compound & symmetry & method & cell volume per atom [Å3/atom] & measured \\
\hline
monoclinic Cu$_{8}$Li$_{5}$Zn & C2/m & PBEsol & 12 & - \\
orthorhombic In$_{4}$AlPSb$_{4}$ & Imm2 & r²SCAN & 32 & - \\
monoclinic ZrGeSi$_{2}$O$_{8}$ & Pm & MACE-MPA-0 (machine-learned potential) & 10 & - \\
monoclinic Hg$_{4}$STe$_{3}$ & Cm & r²SCAN & 33 & - \\
monoclinic Mg$_{4}$SnTe$_{2}$Se$_{3}$ & Cm & PET-OMat-S (machine-learned potential) & 31 & - \\
monoclinic Sc$_{5}$AsTe$_{5}$ & C2/m & PET-OMat-S (machine-learned potential) & 26 & - \\
Li2HfCl6 & R-3 & r2SCAN+D3(BJ)-ATM & 22 & - \\
triclinic Be$_{2}$SnSiSbAs$_{3}$ & P1 & PET-MAD-S 1.6 (machine-learned potential) & 22 & - \\
tetragonal RbAuS$_{2}$ & P4/mbm & HSE06 & 27 & - \\
triclinic In$_{2}$SbAsS$_{6}$Se$_{2}$ & P1 & r²SCAN & 29 & - \\
tetragonal Cs$_{2}$CaCl$_{2}$I$_{2}$ & I4/mmm & r²SCAN & 41 & - \\
α-Cu3V2O8 & P-1 & r²SCAN & 12 & volume 11.98 Å³/atom (diffraction) \\
HfVO4 & Pmc21 & PBEsol & 17 & - \\
trigonal WTiC$_{2}$ & P31m & r²SCAN & 11 & - \\
ScIn2GaO6 & R3 & LDA & 11 & - \\
CaBi & P4/mmm & BEEF-vdW & 32 & - \\
tetragonal TaWNb$_{2}$Co$_{6}$Al$_{6}$ & I4mm & PET-OMat-S (machine-learned potential) & 14 & - \\
trigonal RaCoO$_{6}$At & P312 & HSE06 & 16 & - \\
rhombohedral Sr$_{3}$CaPt$_{2}$Pd & R3m & r2SCAN+SOC & 27 & - \\
cubic HfCrFeAl & F$\bar{4}$3m & PBEsol & 14 & - \\
TaNb5Te8 & Pm & r²SCAN & 26 & - \\
monoclinic Ta$_{3}$Te$_{5}$Se & Cm & r2SCAN+D3(BJ) & 26 & - \\
orthorhombic SrSnZnSb$_{2}$ & Cmc2$_{1}$ & LDA & 28 & - \\
Y2PTe & P63/mmc & r²SCAN & 26 & - \\